DFT results

gallium aluminum nitride (Ga₂AlN₃) [I4̄m2, no. 119], +1.6% [110] uniaxial strain, lateral dimensions fixed
functional: HSE06
computed band gap: 3.6 eV
lab value: Ga2AlN3 (alloy, P63mc): band gap 4.09 eV (film, photoluminescence peak)

AuCu [C2/m]
functional: PBEsol
computed band gap: 0.0 eV

EuZn [P4/mmm]
functional: HISS
computed band gap: 0.0 eV

MoAlC [P4/nmm], on the lattice of NbAlC
functional: LAK
computed band gap: 0.0 eV

intermetallic CuAg₄In₃ [P6̄m2, no. 187], lattice fixed to that of AuAg₄In₃
functional: AM05
computed band gap: 0.0 eV

magnesium cadmium zinc oxide (Mg₂CdZnO₄) [Cm, no. 8], +0.5% isotropic strain within the (001) plane
functional: PBEsol+U
computed band gap: 1.5 eV

chalcopyrite silver gallium diselenide [I4̄2d, no. 122], uniaxially strained by +2.4% along [110]
functional: optB86b-vdW
computed band gap: 0.2 eV
lab value: unstrained AgGaSe2 (chalcopyrite, I-42d): band gap 1.83 eV (300 K)

ruthenium aluminum germanide (Ru₂Al₂Ge) [P3̄m1, no. 164]
functional: BEEF-vdW
computed band gap: 0.0 eV

ordered GaTe₀.₅S₂.₅ [P1, no. 1]
functional: GW (G0W0 from HSE06)
computed band gap: 3.2 eV

Sr4Te2BrCl3 [Cm]
functional: optB88-vdW
computed band gap: 3.0 eV

2H-silicon carbide [P6₃mc, no. 186], +0.75% isotropic strain within the (112̄0) plane
functional: HSE06
computed band gap: 3.1 eV
lab value: unstrained SiC (2H, P63mc): band gap 3.3 eV (indirect)

ZnAl2GeO6 [P-3m1]
functional: HSE06+D3(BJ)
computed band gap: 0.5 eV

Sb₃Al₂PAs₄ [R3m, no. 160]
functional: LAK
computed band gap: 0.0 eV

BaCa4Bi2O2 [Pmm2]
functional: HSE06
computed band gap: 0.9 eV

intermetallic LuMg₅Pd₃Zn₃ [Imm2, no. 44]
functional: SOGGA
computed band gap: 0.0 eV

B3PAsSb [P3m1], -2.25% biaxial strain in the (0001) plane, other dimensions held
functional: r2SCAN
computed band gap: 0.4 eV

zinc telluride [R3m, no. 160]
functional: MS-B86bl
computed band gap: 1.4 eV
lab value: ZnTe (cubic, F-43m): band gap 2.26 eV (300 K)

chromium aluminum scandium nitride (CrAl₂ScN) [P4/mmm, no. 123]
functional: HSE06
remark: doubtful: it relaxed to a cell whose proportions differ from the given one's by over 8%
computed band gap: 0.0 eV

CuBOSe [Cc, no. 9], under an applied pressure of 3 GPa
functional: HISS+SOC
computed band gap: 2.9 eV

ordered Mg₀.₅Hg₀.₅S [R3̄m, no. 166], under an applied pressure of 4 GPa
functional: HSE06
computed band gap: 2.2 eV

beryllium mercury zinc sulfide (BeHgZnS₃) [Imm2, no. 44]
functional: ωB97X
computed band gap: 7.2 eV

lead(IV) oxide [Pnnm, no. 58]
functional: LDA
remark: doubtful: the gap is so narrow that the bands may be crossed or inverted
computed band gap: 0.1 eV
lab value: PbO2 (β, P42/mnm): optical gap 1.7 eV

tantalum nickel silicide (TaNi₆Si₄) [P6̄m2, no. 187]
functional: HSE12s
computed band gap: 0.0 eV

W2InGaO8 [Imm2]
functional: HISS
remark: doubtful: the run may have ended in a false, metastable or unconverged electronic or spin state
computed band gap: 0.0 eV